Computed values

Cs2ScAgH6 (No. 225) by hybrid DFT (HSE06) => volume 17 Å³ per atom
VIr3 (No. 139) by DFT (PBEsol) => volume 14 Å³ per atom [expt.: VIr3 (Pm-3m): volume 13.83 Å³/atom (diffraction)]
CuNb2O6 (copper niobate) (No. 136) by TASK => net spin moment 0.1 μB/atom
Ni3Sn (P63/mmc) by OFR2 => calculated energy gap 0.0 eV [expt.: band gap 0 eV (metallic, no gap)]
MnSn2TaO8 (Imm2) by hybrid DFT (HSE06) (remark: doubtful: it includes the strain energy of another functional's geometry) => ΔE relative to the Cmmm configuration 9.628 meV/atom
Sr2Zn3Cd5 (P-4m2) by PET-MAD-S 1.6 (machine-learned potential) => frequency of the lowest Γ-point optical mode (negative values denote imaginary frequencies) 43.20 cm^-1
Ag2AuAl (No. 123) by DFT (r2SCAN) => electronic DOS in a window of about ±0.2 eV centered on the Fermi energy 0.301 states/eV per atom, mean Fermi velocity ⟨v_F⟩ 9.367 10⁵ m/s, shear modulus (VRH average) 30.65 GPa, Hill Young's modulus E_H 84.60 GPa, elastic stiffness c11 178.0 GPa, elastic stiffness c12 78.37 GPa
Nb3TeI7 (P3m1) by DFT-LDA => m_e* 0.79 m0
KBaAs (No. 189) by SevenNet-0 (machine-learned potential) => elastic stiffness c44 8.90 GPa, ν_VRH 0.323, speed of sound (longitudinal, polycrystalline) 3.061 km/s, isotropic aggregate V_S 1.567 km/s, Debye temperature from elastic constants 157.5 K
CsK2I3 (P-3m1) by PET-MAD-S 1.6+D3(BJ) (machine-learned potential) => frequency of the lowest Γ-point optical mode (negative values denote imaginary frequencies) 41.86 cm^-1
Zr5NiZn4 (No. 123), biaxially strained by +1.6% in the (001) plane, cell otherwise fixed by DFT (r2SCAN) => avg. NN distance r_NN 2.875 angstrom, shortest Ni–X distance (X in the first shell) 2.821 angstrom, maximum first-shell bond length around nickel 2.821 angstrom
B2 InLa by PET-MAD-S 1.6 (machine-learned potential) => elastic stiffness c11 38.14 GPa, elastic stiffness c12 44.93 GPa, elastic stiffness c44 27.43 GPa
Sr2Cu2ZnO2Se2 (No. 139) by WC (remark: doubtful: it includes the strain energy of another functional's geometry) => heat of formation -1.5 eV/atom
SrB2O3F2 (No. 157) by DFT-LDA => calculated energy gap 7.1 eV
NaGaCl3Br (No. 8), uniaxially strained by -1.2% along [010] by GW (G0W0@HSE06) => calculated energy gap 7.3 eV
Ga4AlBN6 (R3) by r2SCAN+rVV10 => harmonic average of the effective mass of holes over crystal directions 0.687 m0